Ge3 In3 Li2 (I-4m2) was studied in GGA-PBEsol, where its shear modulus equals 26 GPa and its Young's modulus equals 65 GPa.

In3 Se4 (P-3m1) was studied in r²SCAN+rVV10, from the optical spectrum, where its plasma energy of the free electrons equals 2.15 eV.

When VSi2 (P6422) is measured, the volume is 12.82 Å³/atom (diffraction). vanadium disilicide (Fddd) was studied in r²SCAN, where its volume equals 12.5 Å³ per atom.

Within r²SCAN, Al1 As4 Ga1 Ge1 Mg1 (121) (I-4) is found to have a surface energy of 0.79 J/m².

Al2 Bi1 In1 Sb2 (11-20) (P3m1) was studied in r²SCAN+rVV10, where its surface energy equals 0.58 J/m².

Within r²SCAN, Ni1 Rh2 Y3 (Cmcm) is found to have a phonon-limited resistivity at 300 K along the best direction in r2SCAN, with any correction for spin-orbit coupling of 24.50 μΩ cm.

Measurements on CuAlO2 (delafossite, R-3m) find a linear thermal expansion coefficient of 11 10⁻⁶/K (along a). Within fully quasi-harmonic phonons in HSE06 (with r²SCAN's k-mesh correction), 2H-cuprous aluminate is found to have a mean linear thermal expansion at 300 K in the full quasi-harmonic approximation by HSE06 of 6.4 10⁻⁶/K.

Within r²SCAN, F1 K2 Na5 (P-3m1) is found to have a shear modulus of 3 GPa and a Young's modulus of 8 GPa.

BaCaAl8 (P4/mmm) was studied in r²SCAN, where its density equals 2.93 g/cm³, its energy above competing phases equals 9 meV/atom, its cohesive energy equals 3.53 eV/atom and its states at Fermi level equals 0.26 per eV per atom.

La2BeO4 (Pnma) was studied in r²SCAN, where its formation energy equals -3.46 eV per atom.

Within r²SCAN, AuAlO2 (R-3m) (temperature: 300) is found to have a lattice thermal conductivity along c at 300 K by the Boltzmann equation in r2SCAN of 35.34 W/(m K).

Ag1 Au3 Rb3 (Cmcm) (wavelength: 1064, thickness: 10) was studied in r²SCAN, where its yellowness b* equals 1, its chroma C* equals 6, its share of sunlight that a flat surface absorbs equals 55 %, its transmittance of daylight through a film 10 nm thick equals 63 %, its width of the hyperbolic range of photon energy equals 0.20 eV and its contrast of the reflectance between polarisations at 1064 nm equals 57 points.

Within HSE, As3 O6 Sb1 (P4<sub>3</sub>32) is found to have a calculated least direct gap of 5.04 eV, a calculated band gap with spin-orbit coupling of 5.01 eV, a density of 3.82 g/cm³ and an energy above competing phases of 4 meV/atom.

Within r²SCAN+rVV10, Ge1 Mg3 Te1 (R3m) is found to have a calculated band gap of 0.96 eV.

Measurements on BaTaO2N (Pm-3m) find an optical gap of 1.9 eV (powder, optical absorption edge). BaTaO2N (Pmc21) was studied in r²SCANh, where its calculated least direct gap equals 2.66 eV, its calculated band gap with spin-orbit coupling equals 2.54 eV, its density equals 8.61 g/cm³ and its energy above competing phases equals -38 meV/atom.

Ca2 Mg1 N2 (P2<sub>1</sub>/c) was studied in r²SCAN, where its formation energy equals -0.91 eV per atom.